How well do first-principles methods describe TiCl3 (C2/m)?

Volume: calculated: r2SCAN+U+rVV10 24.21 Å³/atom; r2SCAN+rVV10 23.17 Å³/atom; DFT-PBE 27.65 Å³/atom | expt.: 23.39 Å³/atom (diffraction)